Computed values

Compound	Symmetry	Theory	Remark	Calculated band gap [eV]	experiment
As2 Cd1 Cu1 La1	P3m1	DFT-HSE06	-	0.63	-
La1 Rb1 S2	R-3m	HSEsol	-	3.37	La1 Rb1 S2 (R-3m): band gap = 3.84 eV (doped, band edge in photoluminescence excitation)
Mn5Co8Ge3	I4/mmm	DFT-r2SCAN	-	0.00	-
Dy4 Mg1 Sb5	I4/m	DFT-r2SCAN	4f levels left out	0.00	-
As2P2Te	P212121	DD-RSH-CAM with spin-orbit coupling	-	1.65	-
As1 Cl1 Te1	P-3m1	DFT-HSE06	-	1.92	-
B2 Ca1 O6 Sn1	P-31c	DD-r2SCANH with spin-orbit coupling	-	7.45	-
double perovskite La2NiMoO6	-	DFT-r2SCAN	-	0.19	-